At the DFT (r2SCAN) level, hexagonal La₂O₃ (No. 164) shows an incompressibility of 122 GPa. Experiment gives La2O3 (P-3m1) a bulk modulus of 102 GPa (powder, high-pressure X-ray diffraction). According to r2SCAN+rVV10, B2O3 (Cmcm) has an incompressibility of 60 GPa. Experiment gives B2O3 (Cmc21) a bulk modulus of 169 GPa (powder, synchrotron X-ray diffraction in a diamond anvil cell).